Q: What does r2SCAN+D3(BJ) give for CsRbSrTe2O8 in R3m (remark: without LO-TO splitting)?
A: The ω_max(Γ) is 850 cm-1.

Q: What does PET-MAD-S 1.6 (machine-learned potential) give for Ti4WMo3C4 in R3m, no. 160 (remark: doubtful: the cell is unstable against strain in DFT)?
A: The C44 is 73.70 GPa, the Poisson's ratio ν_H in the Hill approximation is 0.318, the polycrystalline longitudinal elastic wave velocity v_l is 6.553 km s⁻¹, the polycrystalline transverse sound velocity is 3.388 km s⁻¹ and the Debye temperature from elastic constants is 486.4 K.

Q: What does OFR2 give for SrIrGe2 in R-3m, no. 166?
A: The formation energy per atom is -0.56 eV atom⁻¹.

Task: estimate the TASK result for Hf2ScN in P6_3/mmc, no. 194 (-1.2% uniaxial strain parallel to [11-20]).
Answer: average DOS within approximately ±0.2 eV of the Fermi level 0.623 states/eV per atom

Task: estimate the LDA (VWN) result for CaMgSn2O6 in R3, no. 146.
Answer: m_e* 0.31 mₑ

Experiment gives ZrPt3 (Pm-3m) a volume of 15.88 Å³/atom (diffraction).
Q: What does EAM (force field) give for L12 ZrPt3 in Pm-3m, no. 221?
A: The mean atomic volume is 17.5 Å3/atom.

Q: What does PBEsol give for Ta3VPd4 in I4mm, no. 107?
A: The average DOS within approximately ±0.4 eV of the Fermi level is 0.767 states/eV per atom, the Hill-averaged shear modulus G_H is 51.40 GPa, the polycrystalline Young's modulus (Hill) is 143.1 GPa, the Γ-point frequency of the computational cell's topmost phonon branch is 231.0 cm-1, the ΔH_mix relative to TaPd (P4/nmm) and VPd (P4/nmm) is 18.62 meV per atom and the Poisson's ratio ν_H in the Hill approximation is 0.392.

Q: What does PBEsol give for SbP3 in R3, no. 146?
A: The mean atomic volume is 21.6 Å3/atom.

Q: What does HSE06 give for RuB (ruthenium monoboride) in P6_3/mmc, no. 194?
A: The average DOS within approximately ±0.2 eV of the Fermi level is 0.543 states/eV per atom and the mean magnitude of the group velocity on the Fermi surface is 5.225 10⁵ m/s.

Q: What does PBEsol give for Sn2S3Se in Ima2, no. 46?
A: The calculated minimum direct band gap is 0.706 eV.

Q: What does PBEsol give for MgScAu2 in Fm-3m, no. 225 (remark: doubtful: two programs disagree under PBEsol)?
A: The intrinsic resistivity at 300 K is 12.5 uOhm cm.

Task: estimate the HSE06 result for K2CuIrH6 in P-3m1.
Answer: unit-cell parameter a 5.733 angstrom, c 4.993 angstrom, ρ_calc 3.973 g/cm³, average nearest-neighbour interatomic distance 1.955 angstrom, shortest Ir–neighbor distance in the first coordination shell 1.681 angstrom and longest Ir–neighbour distance in the first coordination sphere 1.681 angstrom